compound & space group & system & theory & remark & result & lab value \\
\hline
rhombohedral KDyTe2 & R-3m & - & Boltzmann equation in r2SCAN+rVV10 & - & anisotropy factor κ$_{lat}$(max)/κ$_{lat}$(min) at T = 300 K from the BTE with the r2SCAN meta-GGA 1.84; smallest principal value of the lattice thermal conductivity tensor at 300 K from the Boltzmann transport equation with r²SCAN 1.98 W/(m K); r2SCAN+vdW average phonon linewidth-to-frequency ratio at 300 K 1.4 %; average κ$_L$ at 300 K (BTE, r2SCAN) 3.10 W/(m K) & - \\
monoclinic gadolinium sesquioxide & - & - & Boltzmann equation in r2SCAN & without scattering by spins & anisotropy factor κ$_{lat}$(max)/κ$_{lat}$(min) at T = 300 K from the BTE with the r2SCAN meta-GGA 1.32; smallest principal value of the lattice thermal conductivity tensor at 300 K from the Boltzmann transport equation with r²SCAN 2.43 W/(m K); mean phonon thermal conductivity at 300 K calculated with the r2SCAN functional 2.9 W/(m K) & Gd2O3 (Ia-3): thermal conductivity 0.1 W/(cm K) \\
HgZn2Sb3 & P21/c & - & Boltzmann equation in r2SCAN & without scattering by electrons & anisotropy factor κ$_{lat}$(max)/κ$_{lat}$(min) at T = 300 K from the BTE with the r2SCAN meta-GGA 1.99; smallest principal value of the lattice thermal conductivity tensor at 300 K from the Boltzmann transport equation with r²SCAN 0.52 W/(m K); average κ$_L$ at 300 K (BTE, r2SCAN) 0.73 W/(m K) & - \\
ordered Mg$_{0.125}$Cd$_{0.875}$Te$_2$ & No. 81 & - & Boltzmann equation in r2SCAN+rVV10 & - & anisotropy factor κ$_{lat}$(max)/κ$_{lat}$(min) at T = 300 K from the BTE with the r2SCAN meta-GGA 1.71; smallest principal value of the lattice thermal conductivity tensor at 300 K from the Boltzmann transport equation with r²SCAN 0.75 W/(m K); average frequency-normalised phonon linewidth at 300 K (Boltzmann transport, r2SCAN) 1.77 %; average κ$_L$ at 300 K (BTE, r2SCAN) 1.11 W/(m K) & - \\
copper iron diselenide (CuFeSe$_2$) & No. 111 & - & Boltzmann equation in r2SCAN & without scattering by spins & anisotropy factor κ$_{lat}$(max)/κ$_{lat}$(min) at T = 300 K from the BTE with the r2SCAN meta-GGA 1.43; smallest principal value of the lattice thermal conductivity tensor at 300 K from the Boltzmann transport equation with r²SCAN 4.41 W/(m K); average κ$_L$ at 300 K (BTE, r2SCAN) 5.04 W/(m K) & - \\
Au2SbAsTe2 & P1 & - & Boltzmann equation in r2SCAN+rVV10 & without scattering by electrons; metallic, and in good metals electrons carry most of the heat; the lattice part leaves out scattering by electrons, so may be too high & anisotropy factor κ$_{lat}$(max)/κ$_{lat}$(min) at T = 300 K from the BTE with the r2SCAN meta-GGA 4.03; smallest principal value of the lattice thermal conductivity tensor at 300 K from the Boltzmann transport equation with r²SCAN 1.23 W/(m K); average κ$_L$ at 300 K (BTE, r2SCAN) 3.08 W/(m K) & - \\
Cs15RbSn8Br12Cl36 & Pmm2 & temperature: 300 & Boltzmann equation in r2SCAN & - & anisotropy factor κ$_{lat}$(max)/κ$_{lat}$(min) at T = 300 K from the BTE with the r2SCAN meta-GGA 1.17; average frequency-normalised phonon linewidth at 300 K (Boltzmann transport, r2SCAN) 7.97 % & - \\
Ru$_2$Ba$_3$O$_{10}$ & No. 8 & - & Boltzmann equation in r2SCAN & without scattering by spins & anisotropy factor κ$_{lat}$(max)/κ$_{lat}$(min) at T = 300 K from the BTE with the r2SCAN meta-GGA 1.15; smallest principal value of the lattice thermal conductivity tensor at 300 K from the Boltzmann transport equation with r²SCAN 0.58 W/(m K); average κ$_L$ at 300 K (BTE, r2SCAN) 0.62 W/(m K) & - \\
Sc4Se5S & C2/m & - & Boltzmann equation in r2SCAN & without scattering by electrons & anisotropy factor κ$_{lat}$(max)/κ$_{lat}$(min) at T = 300 K from the BTE with the r2SCAN meta-GGA 2.76; smallest principal value of the lattice thermal conductivity tensor at 300 K from the Boltzmann transport equation with r²SCAN 2.01 W/(m K); average κ$_L$ at 300 K (BTE, r2SCAN) 3.50 W/(m K); average lattice thermal conductivity at 300 K for a grain size of 50 nm (r2SCAN) 2.1 W/(m K) & - \\
CsDyS2 & R-3m & - & Boltzmann equation in r2SCAN+rVV10 & - & anisotropy factor κ$_{lat}$(max)/κ$_{lat}$(min) at T = 300 K from the BTE with the r2SCAN meta-GGA 1.55; smallest principal value of the lattice thermal conductivity tensor at 300 K from the Boltzmann transport equation with r²SCAN 2.95 W/(m K); r2SCAN+vdW average phonon linewidth-to-frequency ratio at 300 K 1.7 %; average κ$_L$ at 300 K (BTE, r2SCAN) 4.04 W/(m K) & - \\
ordered Sn$_{0.875}$Ge$_{0.125}$O$_2$ & No. 71 & - & Boltzmann equation in r2SCAN & - & anisotropy factor κ$_{lat}$(max)/κ$_{lat}$(min) at T = 300 K from the BTE with the r2SCAN meta-GGA 1.17; smallest principal value of the lattice thermal conductivity tensor at 300 K from the Boltzmann transport equation with r²SCAN 24.61 W/(m K); average frequency-normalised phonon linewidth at 300 K (Boltzmann transport, r2SCAN) 0.86 %; average κ$_L$ at 300 K (BTE, r2SCAN) 26.28 W/(m K); average lattice thermal conductivity at 300 K for a grain size of 20 nm (r2SCAN) 7.7 W/(m K) & - \\
Nb$_4$Zr$_2$Hf$_2$AgBa$_4$Rb$_3$O$_{24}$ & No. 35 & - & Boltzmann equation in r2SCAN & - & anisotropy factor κ$_{lat}$(max)/κ$_{lat}$(min) at T = 300 K from the BTE with the r2SCAN meta-GGA 1.13; smallest principal value of the lattice thermal conductivity tensor at 300 K from the Boltzmann transport equation with r²SCAN 2.66 W/(m K); mean fractional phonon linewidth ⟨Γ/ω⟩ at T = 300 K from r²SCAN 3.7 %; mean phonon thermal conductivity at 300 K calculated with the r2SCAN functional 2.78 W/(m K) & - \\
Cr$_3$FeO$_{12}$Tb$_4$ & #10 & - & Boltzmann equation in r2SCAN+rVV10 & without scattering by spins & anisotropy factor κ$_{lat}$(max)/κ$_{lat}$(min) at T = 300 K from the BTE with the r2SCAN meta-GGA 1.65; smallest principal value of the lattice thermal conductivity tensor at 300 K from the Boltzmann transport equation with r²SCAN 9.11 W/(m K); r²SCAN+rVV10 κ$_l$,avg at T = 300 K 11.7 W/(m K) & - \\
CeCmO$_4$ & No. 129 & - & Boltzmann equation in r2SCAN & without scattering by electrons or spins & anisotropy factor κ$_{lat}$(max)/κ$_{lat}$(min) at T = 300 K from the BTE with the r2SCAN meta-GGA 1.28; smallest principal value of the lattice thermal conductivity tensor at 300 K from the Boltzmann transport equation with r²SCAN 8.40 W/(m K); mean phonon thermal conductivity at 300 K calculated with the r2SCAN functional 10.0 W/(m K) & - \\
CuPd3O4 & Pnnm & - & Boltzmann equation in r2SCAN+rVV10 & without scattering by spins & anisotropy factor κ$_{lat}$(max)/κ$_{lat}$(min) at T = 300 K from the BTE with the r2SCAN meta-GGA 1.07; smallest principal value of the lattice thermal conductivity tensor at 300 K from the Boltzmann transport equation with r²SCAN 53.87 W/(m K); r²SCAN+rVV10 κ$_l$,avg at T = 300 K 56.3 W/(m K) & - \\
MnPt3O8 & P2/m & - & Boltzmann equation in r2SCAN & without scattering by spins & anisotropy factor κ$_{lat}$(max)/κ$_{lat}$(min) at T = 300 K from the BTE with the r2SCAN meta-GGA 1.55; smallest principal value of the lattice thermal conductivity tensor at 300 K from the Boltzmann transport equation with r²SCAN 37.47 W/(m K); mean phonon thermal conductivity at 300 K calculated with the r2SCAN functional 45.7 W/(m K) & - \\
WCrO$_4$ & No. 2 & - & Boltzmann equation in r2SCAN & without scattering by spins & anisotropy factor κ$_{lat}$(max)/κ$_{lat}$(min) at T = 300 K from the BTE with the r2SCAN meta-GGA 1.24; smallest principal value of the lattice thermal conductivity tensor at 300 K from the Boltzmann transport equation with r²SCAN 20.91 W/(m K); mean phonon thermal conductivity at 300 K calculated with the r2SCAN functional 23.8 W/(m K) & - \\
Mg$_6$Se$_5$S & No. 12 & - & Boltzmann equation in r2SCAN & - & anisotropy factor κ$_{lat}$(max)/κ$_{lat}$(min) at T = 300 K from the BTE with the r2SCAN meta-GGA 1.22; smallest principal value of the lattice thermal conductivity tensor at 300 K from the Boltzmann transport equation with r²SCAN 4.69 W/(m K); mean fractional phonon linewidth ⟨Γ/ω⟩ at T = 300 K from r²SCAN 3.2 %; mean phonon thermal conductivity at 300 K calculated with the r2SCAN functional 5.13 W/(m K) & - \\
Ir$_2$YO$_6$ & No. 162 & - & Boltzmann equation in r2SCAN & without scattering by spins & anisotropy factor κ$_{lat}$(max)/κ$_{lat}$(min) at T = 300 K from the BTE with the r2SCAN meta-GGA 1.59; smallest principal value of the lattice thermal conductivity tensor at 300 K from the Boltzmann transport equation with r²SCAN 7.09 W/(m K); mean phonon thermal conductivity at 300 K calculated with the r2SCAN functional 9.9 W/(m K) & - \\
silicon sesquitelluride (Si$_2$Te$_3$) & No. 146 & temperature: 300 & Boltzmann equation in r2SCAN & - & anisotropy factor κ$_{lat}$(max)/κ$_{lat}$(min) at T = 300 K from the BTE with the r2SCAN meta-GGA 1.20; average frequency-normalised phonon linewidth at 300 K (Boltzmann transport, r2SCAN) 1.89 %; off-diagonal share of the lattice thermal conductivity at 300 K from r2SCAN Boltzmann transport 13.84 % & - \\
CoZnS$_2$ & No. 26 & - & Boltzmann equation in r2SCAN & without scattering by spins & anisotropy factor κ$_{lat}$(max)/κ$_{lat}$(min) at T = 300 K from the BTE with the r2SCAN meta-GGA 1.11; smallest principal value of the lattice thermal conductivity tensor at 300 K from the Boltzmann transport equation with r²SCAN 32.37 W/(m K); mean phonon thermal conductivity at 300 K calculated with the r2SCAN functional 33.7 W/(m K) & - \\
NiPtO3 & R-3 & - & Boltzmann equation in r2SCAN & without scattering by spins & anisotropy factor κ$_{lat}$(max)/κ$_{lat}$(min) at T = 300 K from the BTE with the r2SCAN meta-GGA 1.51; smallest principal value of the lattice thermal conductivity tensor at 300 K from the Boltzmann transport equation with r²SCAN 19.32 W/(m K); mean phonon thermal conductivity at 300 K calculated with the r2SCAN functional 25.9 W/(m K) & - \\
pyrite-type nickel disulphide & - & - & Boltzmann equation in r2SCAN & without scattering by spins & anisotropy factor κ$_{lat}$(max)/κ$_{lat}$(min) at T = 300 K from the BTE with the r2SCAN meta-GGA 1.00; smallest principal value of the lattice thermal conductivity tensor at 300 K from the Boltzmann transport equation with r²SCAN 10.67 W/(m K); mean phonon thermal conductivity at 300 K calculated with the r2SCAN functional 10.67 W/(m K) & thermal conductivity 6.7 W/(m K) (polycrystal, 300 K, PPMS thermal transport option) \\
ZnCo2O4 & P4122 & - & Boltzmann equation in r2SCAN & without scattering by spins & anisotropy factor κ$_{lat}$(max)/κ$_{lat}$(min) at T = 300 K from the BTE with the r2SCAN meta-GGA 1.09; smallest principal value of the lattice thermal conductivity tensor at 300 K from the Boltzmann transport equation with r²SCAN 15.02 W/(m K); average κ$_L$ at 300 K (BTE, r2SCAN) 15.45 W/(m K) & - \\